DFT results

* tetragonal Pt5Cu4 intermetallic (I4/mmm): hybrid DFT (HSE06) energy of formation -0.14 eV per atom
* RhPt2Zn (Cmmm): hybrid DFT (HSE06) bulk modulus 238 GPa
* Zn2OS (I-42d): DFT (r2SCAN) energy of formation -1.26 eV per atom
* monoclinic Sc2TiCo3 intermetallic (P2/m): DFT (r2SCAN) (remark: doubtful) volume 14.7 Å³ per atom
* gamma-silicon nitride (Fd-3m): hybrid DFT (HSE06) energy of formation -1.05 eV per atom [experiment: formation enthalpy -776 kJ/mol (powder, oxide melt drop solution calorimetry)]
* monoclinic Hf3S4Se2 (Cm): r²SCAN+D3(BJ) (remark: doubtful) mean electron mass 0.59 electron masses
* orthorhombic SrGe4Se5 (Immm): hybrid DFT (HSE06) density 5.317 g/cm³, mean distance to the nearest neighbour 2.795 Å, lattice constant a 4.060 Å, lattice constant b 5.782 Å, lattice constant c 20.57 Å, mean distance from the Ge site to its 6 nearest neighbours 2.864 Å
* tetragonal ordered NaBr0.5Cl0.5 (P4/mmm): PET-MAD-S 1.6 (machine-learned potential) volume 24.2 Å³ per atom
* SiTeS (I212121): DFT (LDA) hole mass (harmonic mean over directions) 0.727 m_e
* cubic calcium lanthanum iron oxide Ca2LaFeO6 (Fm-3m): SCAN (remark: not the ground state) largest spin moment on one atom 2.589 μB
* trigonal titanium hafnium oxide TiHf2O6 (P-31m): WC elastic constant C13 150.7 GPa, elastic constant C33 269.9 GPa, elastic constant C44 142.1 GPa, Poisson's ratio (Hill average) 0.279, longitudinal speed of sound in a polycrystal 6.786 km/s, transverse speed of sound in a polycrystal 3.757 km/s
* tetragonal ScHfSn intermetallic (P4/nmm): PET-OMat-S (machine-learned potential) energy of formation -0.49 eV per atom
* Sc3HfAl2C2 (P3m1): SevenNet-l3i5 (machine-learned potential) bulk modulus 92 GPa
* triclinic NaAgHgGeSSe3 (P1), +2% isotropic strain within the (010) plane: PET-OMat-S (machine-learned potential) lowest optical phonon at the zone centre (negative if imaginary) 21.75 cm⁻¹
* triclinic CsKSb2SSe3 (P1): DFT (r2SCAN) highest zone-centre vibration of the computed cell 323.2 cm⁻¹, energy of mixing from K2Sb2SSe3 and Cs2Sb2SSe3 in the P1 structure 20.13 meV/atom
* tetragonal yttrium scandium phosphide YScP2 (P4/mmm): BLYP computed band gap 0.00 eV